DFT results

The (10-10) facet of hexagonal V2Fe3Si (P6_3/mmc) (d_slab = 8.0 Å) was studied in r2SCAN+rVV10 (remark: doubtful), where its near-Fermi-level density of states (DOS, window half-width ≈ 0.2 eV) equals 0.791 states/eV per atom, its spin polarization ratio near the Fermi energy equals -19.12 % and its largest on-site spin moment equals 3.190 μ_B.

Within r²SCAN, Ga substituting for Ge in Cu2ZnGeS2Se2 (Fmm2) (20% Ga) is found to have a unit cell dimension a of 7.596 Å, a cell length b of 7.727 Å, a c lattice constant of 10.94 Å, an average distance from the impurity site to the 4 nearest atoms of 2.353 Å and a ΔV_atom/V_atom of -0.058 %.

Within r2SCAN+D3(BJ), tetragonal Sr2NbO4 (I4/mmm) is found to have a near-Fermi-level density of states (DOS, window half-width ≈ 0.4 eV) of 0.356 states/eV per atom.

Within GGA-PBEsol, the (100) surface of Ti4Fe (I4/m) (3.5 Å film) is found to have an E_vac − EF of 3.59 eV.

hexagonal BaGaGe (P-6m2) was studied in OFR2, where its calculated E_gap equals 0.00 eV.

The (1 0 0) facet of tetragonal Hf2Ni2Sn (P4_2/mnm) (d_slab = 3.5 Å) was studied in GGA-PBEsol, where its E_surf equals 2.12 J/m2.

The (11-20) surface of MgTiN2 (R-3m) (10.5 Å film) was studied in r2SCAN+D3(BJ)-ATM, where its E_surf equals 2.89 J/m2.

orthorhombic ordered Na0.25Li0.75S (C222) was studied in vdW-DF3-opt1, where its formation energy equals -0.97 eV atom⁻¹.

Within GGA-PBEsol, the (110) surface of Rh8In (I4/mmm) (11.5 Å film) is found to have an E_surf of 2.74 J/m2.

Within revTPSS, a neutral V_Sb center in trigonal CsKCd2Sb2 (P-3m1) (24 atoms/cell) (remark: doubtful) is found to have a total magnetic moment per cell of 0.397 μ_B and a largest on-site spin moment of 0.021 μ_B.

BaO6Br2 (C2/c) was studied in HSE, where its unit cell dimension a equals 12.25 Å, its cell length b equals 8.351 Å and its c lattice constant equals 8.436 Å. When BaO6Br2 (C2/c) is measured, a = 13.315, b = 7.902, c = 8.58 Å (single crystal, single-crystal X-ray diffraction, on the paper's own axes).

Within HSE, wolframite-type NiMoO4 (P2/c) (remark: not the ground state) is found to have a magnetic moment of 0.33 μB/atom.

The (1 0 1) facet of tetragonal PtPd2Al (I4/mcm) (d_slab = 8.9 Å) was studied in EAM (force field) (remark: doubtful), where its E_surf equals 1.57 J/m2.

Within r²SCAN, the (1 1 0) facet of orthorhombic YbCeSe3 (Cmcm) (d_slab = 7.6 Å) (remark: doubtful: it includes the strain energy of another functional's geometry) is found to have an E_surf of 0.76 J/m2.

Within N12, ZrS2 (R-3m) is found to have a hole effective mass (harmonic mean over directions) of 1.008 m_0.

hexagonal Y3Sc2Sb3 (P6_3/mcm) was studied in LDA (remark: doubtful: it includes the strain energy of another functional's geometry), where its formation energy equals -1.04 eV atom⁻¹.